C10H4N4S4 (P21/c), 2 GPa; HSE06+D3; average volume per atom 11.8 A^3/atom; vs experiment: C10H4N4S4 (P21/c) at ambient pressure: volume 13.06 Å³/atom (291 K, diffraction)
Be3HgTe4 (P-43m); HSE06; average volume per atom 25.3 A^3/atom